With RPBE, we obtain for half-Heusler HfNiSn (space group F-43m) a unit-cell parameter a of 6.171 Å. In experiments on it, a = 6.083 Å (AgAsMg type, powder).
With rVV10, we obtain for Y2C electride (space group R-3m) a unit-cell parameter a of 3.625 Å and a unit cell dimension c of 18.290 Å. In the lab, it shows a = 3.617, c = 17.96 Å (anti-CdCl2 type).
Calculations on Ca2CuO3 (space group Immm) with optB86b-vdW yield a unit-cell parameter a of 3.236 Å, a lattice parameter b of 3.799 Å and a unit cell dimension c of 12.103 Å. Experimentally, Ca2CuO3 (Immm) has a = 3.259, b = 3.779, c = 12.239 Å (diffraction, on the paper's own axes).
Calculations on alpha′-NaO5V2 with BLYP yield a unit-cell parameter a of 3.617 Å, a lattice parameter b of 11.495 Å and a unit cell dimension c of 5.202 Å. As measured, it has a = 3.611 Å (X-ray diffraction, on the paper's own axes).
With DFT (r2SCAN), we obtain for B2 ScPt (space group Pm-3m) a unit-cell parameter a of 3.285 Å. Experimentally, it has a = 3.268 Å.
Calculations on Ni3Sn-type LaAl3 (space group P63/mmc) with DFT-PBE yield a unit-cell parameter a of 6.703 Å and a unit cell dimension c of 4.601 Å. In experiments on LaAl3 (P63/mmc), a = 6.667, c = 4.616 Å (Ni3Sn type, X-ray powder diffraction).
Calculations on BLi2Pd3 (space group P4_332) with DFT (r2SCAN) yield a unit-cell parameter a of 6.772 Å. In the lab, it shows a = 6.753 Å.
With DFT-PBEsol, we obtain for Cs3Cu2I5 (space group Pnma) a unit-cell parameter a of 10.054 Å, a lattice parameter b of 11.531 Å and a unit cell dimension c of 14.135 Å. Experiment gives it a = 10.174, b = 11.653, c = 14.362 Å (diffraction, on the paper's own axes).
Calculations on H-phase CSTi2 with AM05 yield a unit-cell parameter a of 3.160 Å and a unit cell dimension c of 11.143 Å. In the lab, it shows a = 3.208, c = 11.21 Å (powder, 298 K, synchrotron X-ray diffraction).
With DFT-PBE, we obtain for BaF4Mg (space group Cmc2_1) a unit-cell parameter a of 4.145 Å, a lattice parameter b of 14.913 Å and a unit cell dimension c of 5.915 Å. In experiments on it, a = 4.127, b = 14.514, c = 5.82 Å (250 K, diffraction, on the paper's own axes).
Calculations on FeSi-type OsSi with rev-vdW-DF2 yield a unit-cell parameter a of 4.780 Å. Measurements on OsSi (P213) find a = 4.729 Å (cubic).
With r²SCANh, we obtain for Cd6Yb (space group I23) a unit-cell parameter a of 15.620 Å. As measured, it has a = 15.638 Å (diffraction).
With PBE+D3, we obtain for Mn3O8Ta2 (space group I4_1/a) (remark: D3 may have made this false) a unit-cell parameter a of 11.227 Å and a unit cell dimension c of 9.793 Å. When it is measured, a = 11.273 Å (tetragonal anion-deficient fluorite-related, 300 K, powder neutron diffraction).
With SCAN, we obtain for tetragonal BMn2 (space group I4/mcm) a unit-cell parameter a of 5.093 Å and a unit cell dimension c of 4.239 Å. As measured, it has a = 5.15, c = 4.21 Å (CuAl2 type (C16)).
With PBE0, we obtain for fluorite-type F2Hg a unit-cell parameter a of 5.561 Å. Measurements on F2Hg (Fm-3m) find a = 5.537 Å.
With BLYP, we obtain for B1 ClK a unit-cell parameter a of 6.469 Å. Experimentally, it has a = 6.293 Å (sylvite, rock salt, 298 K, X-ray diffraction).
Calculations on ε-Cu3Sn (space group Cmcm) with DFT (r2SCAN) yield a unit-cell parameter a of 5.482 Å, a lattice parameter b of 47.904 Å and a unit cell dimension c of 4.274 Å. In experiments on it, a = 5.52, b = 47.79, c = 4.333 Å (293 K, diffraction, on the paper's own axes).
With r²SCAN+D4, we obtain for rhombohedral F3Ti a unit-cell parameter a of 5.286 Å and a unit cell dimension c of 13.853 Å. Measurements on F3Ti (R-3c) find a = 5.44, c = 13.61 Å (VF3 type).
With rev-vdW-DF2, we obtain for Li2CdGeS4 (space group Pmn21) a unit-cell parameter a of 7.781 Å, a lattice parameter b of 6.823 Å and a unit cell dimension c of 6.409 Å. When Li2CdGeS4 (Pmn21) is measured, a = 7.737, b = 6.85, c = 6.369 Å (296 K, diffraction, on the paper's own axes).
With rev-vdW-DF2, we obtain for K2EuSiSe5 (space group P21/c) a unit-cell parameter a of 11.662 Å, a lattice parameter b of 9.794 Å, a unit cell dimension c of 8.800 Å and a lattice parameter β of 90.56 degrees.
With DFT (r2SCAN), we obtain for AlI3 (space group P2_1/c) a unit-cell parameter a of 9.841 Å, a lattice parameter b of 6.325 Å, a unit cell dimension c of 12.265 Å and a lattice parameter β of 108.08 degrees.
Calculations on Ga2S4Sr (space group Fddd) with optB86b-vdW yield a unit-cell parameter a of 12.256 Å, a lattice parameter b of 20.509 Å and a unit cell dimension c of 20.801 Å. Experiment gives it a = 12.222, b = 20.501, c = 20.843 Å (orthorhombic layered, single crystal, 293 K, Fddd setting, single-crystal XRD, on the paper's own axes).
Calculations on D024 TiPd3 (space group P63/mmc) with PBE0 yield a unit-cell parameter a of 5.497 Å and a unit cell dimension c of 8.970 Å. As measured, TiPd3 (P63/mmc) has a = 5.489, c = 8.964 Å.
With r²SCAN-L, we obtain for β-Na2S2 a unit-cell parameter a of 4.430 Å and a unit cell dimension c of 10.175 Å. In experiments on it, a = 4.494, c = 10.228 Å (X-ray rotation and powder photographs).